Simulation summary

crystal, space group, case, functional, remark, calculated bandgap [eV], measured
Pd2Si3, P63/mmc, on the lattice of Pd2Ge3, HSE, -, 0.00, -
Bi2Sb2Se3Te3, Pm, -, HSE, -, 0.00, -
CH4N2Se, P21/c, -, SCAN0, -, 5.75, -
ZnIn2Se4 (zinc indium selenide), -, "sheet, lattice parameters set to ZnIn2S4 values", HSE06+D3(BJ), -, 0.00, -
Mo2O3 (molybdenum(III) oxide), R-3c, +1% uniaxial strain parallel to [11-20], GGA-PBEsol, -, 0.00, -
ZrPt2S2Se4, P-3m1, -, MS0, doubtful: the gap is so narrow that the bands may be crossed or inverted, 0.06, -
FePd3Pt5, Imm2, spins ferromagnetic, HSE, -, 0.00, -
BaLaAuTe3, Cmcm, -, HSE, -, 1.30, -
Ge2O3, Pnma, -, rev-vdW-DF2, -, 2.72, -
LaOSnSr2, P4/mmm, -, PBEsol+U, -, 0.00, -
ordered CrBr3.5Cl0.5, Cm, -, PBEsol+DMFT, -, 0.00, -
KCN (potassium cyanide), Cc, external pressure of 1.5 GPa, r²SCAN, -, 5.25, -
SSeSn, P63mc, +2% equibiaxial strain in (0001), HSE, -, 1.34, "SSeSn (alloy, P-3m1): band gap = 1.59 eV (nanostructure, diffuse reflectance)"
S3Se3Sn2Ta, P3m1, -, vdW-DF3-opt1, -, 0.00, -
Cd8Cu3Ir, Pm-3m, -, BEEF-vdW, -, 0.00, -
MoS4Sn, Pmma, +0.8% equibiaxial strain in (010), optB88-vdW, -, 0.00, -